Computed values

Compound	Space group	Case	Method	Remark	Result	measured
intermetallic ThPdSn	F-43m, no. 216	point defect La_Th, 1 out of 8	r2SCAN+rVV10	-	calculated largest energy gap near the Fermi level 0.417 eV; calculated E_LUMO − E_HOMO 0.000 eV	-
MoSeTe	P-6m2, no. 187	point defect Se_Te^0, 24-atom supercell, referenced to the pure elements	r2SCAN+rVV10	doubtful: it includes the strain energy of another functional's geometry	formation energy E_f -0.78 eV	-
TiSiC2	P3m1	neutral C vacancy (site 6 of 8), 48-atom cell, from the pure elements	GGA-PBE	-	formation energy E_f 1.10 eV	-
tin carbide SnC	P6_3mc, no. 186	point defect V_C^0 (site 1 of 2), supercell size: 32 atoms, chemical potential limit: Sn-rich	PBE+D3(BJ)	doubtful: it includes the strain energy of another functional's geometry	formation energy E_f 1.88 eV	-
Y2AlSi2	C2/m	-	r2SCAN+SOC	-	density of states N(E) averaged over approximately EF ± 0.4 eV 0.395 states/eV per atom	-
ordered Hf0.8Zr0.2S2	-	point defect As_S (site 3 of 3) in a sheet, dopant: As, 10%	HSE06 hybrid DFT	doubtful	total spin moment per cell 0.111 μ_B; maximum spin magnetic moment on a single atom 0.035 μ_B	-
CsCl-type RuSi(110) slab	-	d_slab = 6.2 Å	GGA-PBEsol	-	work function φ 5.01 eV	-
zinc oxide ZnO	F-43m, no. 216	-	r2SCAN meta-GGA	doubtful: it includes the strain energy of another functional's geometry	enthalpy of formation -1.65 eV per atom	ZnO (P63mc): formation enthalpy -350.46 kJ/mol (single crystal, 298.15 K, calorimetry)
cobalt nickel silicide CoNiSi4	R-3m, no. 166	(11-20) surface plane, d_slab = 7.5 Å	GGA-PBEsol	-	density of states N(E) averaged over approximately EF ± 0.2 eV 0.422 states/eV per atom	-
ordered Al0.25Ga0.75Te0.5Se0.25S0.25	-	2D sheet	revPBE+D3	doubtful: it includes the strain energy of another functional's geometry	enthalpy of formation -0.45 eV per atom	-
ferroelectric LiTaO3	-	-	CHGNet 0.3.0 (machine-learned potential)	-	Hill-averaged shear modulus GH 64.30 GPa; isotropic Young's modulus in the Voigt–Reuss–Hill (VRH) scheme 160.5 GPa; c11 180.3 GPa; c12 46.69 GPa; c13 75.19 GPa; c33 211.5 GPa	shear modulus 92.02 GPa (trigonal, 298 K, Hill average of measured adiabatic single-crystal elastic constants), Young's modulus 200 GPa (approximate value), C11 233 GPa (298 K), C12 46.5 GPa (single crystal), C13 80 GPa (single crystal, 298 K, constant field), C33 275 GPa (trigonal, single crystal, constant electric field)
ZnSb2O6	P42/mnm	-	HSE06@PBE	-	calculated energy gap 2.57 eV	band gap 3.35 eV (powder, UV-vis diffuse reflectance)
ordered In0.5Al0.5P0.5Sb0.5	Pm, no. 6	-	DFT-LDA	-	bulk modulus B 63 GPa	-
ordered Ge0.5Si0.5O2(110) slab	C222_1, no. 20	d_slab = 15.2 Å	vdW-DF-cx	-	electron affinity 4.41 eV	-
cubic BaZrO3	-	point defect V_O^0, 40-atom simulation cell	HSE06 hybrid DFT	doubtful: the step to a band edge, which was taken from another method's bands, may not hold here	calculated E_LUMO − E_HOMO 0.425 eV	-
ordered YbSe0.25S0.75	Pm-3m, no. 221	-	r2SCAN meta-GGA	-	enthalpy of formation -2.41 eV per atom	-